DFT results

At the PBEsol level, CaZrN₂O₈ (P-3) shows a volume of 10.9 Å³ per atom.
In experiments on Ca2GeO4 (Pnma), the volume is 14.46 Å³/atom (295 K, diffraction). According to r2SCAN, K2NiF4-type Ca₂GeO₄ has a volume of 11.7 Å³ per atom.
At the vdW-DF2 level, CoAu₂Ni₃Si₆ (P4mm) shows a volume of 14.9 Å³ per atom.
At the HSE06 level, Pt5Zn (P4/mmm) shows a volume of 14.8 Å³ per atom.
According to PBEsol, In4Cd3 (R-3m) (at 4.5 GPa) has a volume of 22.2 Å³ per atom.
Measurements on TaO2 (I41/a) find a volume of 11.31 Å³/atom (diffraction). At the MACE-MPA-0 (machine-learned potential) level, TaO₂ (I4₁/a) shows a volume of 12.0 Å³ per atom.
At the r2SCAN level, PtNi₄Al₅ (P4/m) shows a volume of 12.3 Å³ per atom.
At the SOGGA11 level, Sc₄NiIn₃ (P4/mmm) (spins alternating (100) planes) shows a volume of 22.2 Å³ per atom.
At the PBEsol level, TaCoP (Pnma) shows a volume of 12.4 Å³ per atom.
At the PET-MAD-S 1.6 (machine-learned potential) level, Au₃Ag₂Zn (Cmmm) (-0.5% uniaxial strain along [100]) shows a volume of 17.0 Å³ per atom.
At the r2SCAN level, Hf₂VIn (P4/mmm) (+0.5% biaxial strain in the (001) plane) shows a volume of 19.7 Å³ per atom.
In experiments on unstrained CuCr2S4 (Fd-3m), the volume is 16.86 Å³/atom (diffraction). At the PBEsol level, CuCr₂S₄ (I4₁/amd) (-2% biaxial strain in the (001) plane) shows a volume of 15.9 Å³ per atom.
In experiments on C14H14Cl2N2O4Pt (C2/c) at ambient pressure, the volume is 10.99 Å³/atom (150 K, diffraction). At the r2SCAN+D3(BJ) level, C₁₄H₁₄Cl₂N₂O₄Pt (C2/c) (at 4.5 GPa) shows a volume of 8.9 Å³ per atom.
At the r2SCAN level, In₃Ga₄Sb₃As₄ (R3m) (at 1.5 GPa) shows a volume of 27.2 Å³ per atom.
According to PBEsol, TiNbSi₄ (C2/m) (+1.5% biaxial strain in the (001) plane) has a volume of 14.6 Å³ per atom.
According to r2SCAN, Pb7STe6 (R-3m) has a volume of 33.6 Å³ per atom.
At the PBEsol level, Mg₂Cd₃ZnS₆ (P2/m) (-2% uniaxial strain along [001]) shows a volume of 18.4 Å³ per atom.
According to r2SCAN, TiMo₃ (Fm-3m) has a volume of 15.6 Å³ per atom.
At the rev-vdW-DF2 level, ordered GaSe₀.₂₅S₀.₇₅ (C2/m) (C2/m order with 44% unlike pairs) shows a volume of 22.7 Å³ per atom.
At the PBEsol level, AuPb (P6₃/mmc) shows a volume of 24.8 Å³ per atom.
According to PBEsol, Zr2V2C3N (R-3m) has a volume of 10.5 Å³ per atom.
According to vdW-DF3-opt1, CSe₂ (Pbcn) (at 2 GPa) has a volume of 23.6 Å³ per atom.
At the SevenNet-l3i5+D3(BJ) (machine-learned potential) level, BeP₂ (P2₁/c) (at 5 GPa) shows a volume of 14.9 Å³ per atom.
According to r2SCAN, Y₃ScPt₄Ag₄ (Cm) (+2.4% uniaxial strain along [100]) has a volume of 19.9 Å³ per atom.
At the HSE06 level, ZrB2C (R-3m) shows a volume of 9.9 Å³ per atom.
Experimentally, CO2 (Pa-3) at ambient pressure has a volume of 14.82 Å³/atom (150 K, diffraction). At the PET-MAD-S 1.6+D3(BJ) (machine-learned potential) level, CO₂ phase III (at 4 GPa) shows a volume of 11.5 Å³ per atom.
According to r2SCAN, Zr₄Ni₅Pt₃Sn₄ (P-43m) has a volume of 16.6 Å³ per atom.
At the PET-OMat-S (machine-learned potential) level, Ni₃Cu₅ (P4mm) (+2% uniaxial strain along [110]) shows a volume of 11.4 Å³ per atom.
At the r2SCAN level, CaNi₂AlAs (I-4m2) shows a volume of 16.3 Å³ per atom.
Experiment gives unstrained InNbO4 (P2/c) a volume of 11.96 Å³/atom (diffraction). At the HSE06 level, InNbO4 (P2/c) (-1% biaxial strain in the (001) plane) shows a volume of 11.9 Å³ per atom.
At the PBEsol level, ordered Ta₀.₅Nb₀.₅VS₃ (R3) shows a volume of 16.4 Å³ per atom.
At the PBEsol level, Mn₂Ir₂Co₂GaSi (P-4m2) (+1.5% biaxial strain in the (001) plane) shows a volume of 12.4 Å³ per atom.